First-principles data

Within PET-OMat-S+D3(BJ) (machine-learned potential), C6H4ClNO2 (space group P1) is found to have an average volume per atom of 10.9 Å³/atom. Measurements on it find a volume of 11.08 Å³/atom (90 K, diffraction). Within HISS, LuGe (lutetium monogermanide) (space group Cmcm) is found to have a S-wave velocity of the polycrystalline material of 2.538 km s⁻¹ and a Debye temperature from elastic wave velocities of 302.8 K. Within DFT-LDA, VSeTe (space group P3m1) is found to have a magnetic moment per atom of 0.06 μB per atom. Within HSE06 hybrid DFT, HgBe₃S₄ (space group P4̄3m) is found to have a formation energy from the elements of -0.82 eV per atom. Within r²SCAN+D3(BJ), WTaS₃Se (space group P3m1) is found to have a formation energy from the elements of -1.04 eV per atom. Within r2SCAN meta-GGA, ordered Hf₀.₅Zr₀.₅Sb₀.₅P₀.₅ (space group P6̄m2) is found to have a bulk modulus B of 124 GPa. Within rev-vdW-DF2, Li2TeBr6 (space group R-3) is found to have a directionally averaged hole effective mass (harmonic mean) of 1.702 m_e, a VRH shear modulus G of 9.19 GPa, an E_Hill of 23.05 GPa, an elastic modulus C11 of 38.63 GPa and an elastic modulus C12 of 10.34 GPa. Within vdW-DF-C09, Sr2CdO3 (space group I4/mmm) is found to have an elastic modulus C33 of 221.2 GPa, an elastic modulus C44 of 52.63 GPa, an isotropic Poisson ratio (VRH) of 0.261, a polycrystalline longitudinal elastic wave velocity vl of 5.630 km s⁻¹, a S-wave velocity of the polycrystalline material of 3.203 km s⁻¹ and a Debye temperature from elastic wave velocities of 425.1 K. Pt₆Ru₂Cr (space group C2/m) was studied in GGA-PBEsol (remark: not the ground state; without LO-TO splitting), where its highest phonon wavenumber at q = 0 (without LO–TO splitting) equals 235 cm⁻¹. TaZrK₂O₆ (space group Fm3̄m) (+2.25% biaxial (001) strain at constant perpendicular cell length) was studied in HSE06 hybrid DFT, where its average DOS within approximately ±0.2 eV of the Fermi level equals 0.469 states/eV per atom, its energy difference ΔE with respect to the unstrained lattice equals 17.64 meV atom⁻¹ and its average of the two in-plane principal stresses (tension taken as positive) equals 8.629 GPa. BaMoO₄ (barium molybdate(VI)) (space group I4₁/a) (16 GPa) was studied in HSE06 hybrid DFT, where its average electron effective mass equals 1.71 m_e. Within HSE06+D3(BJ), AsS (space group C2/c) is found to have a computed band gap Eg of 2.11 eV. Experimentally, AsS (realgar, P21/c) has a band gap of 2.5 eV.